Q: What does TM give for AlB2-type scandium diboride in No. 191?
A: The volume is 9.9 Å³/atom.
As measured, ScB2 (P6/mmm) has a volume of 10.08 Å³/atom (diffraction).

Task: estimate the r²SCAN result for ZrPt2In in Pm-3m.
Answer: volume 18.5 Å³/atom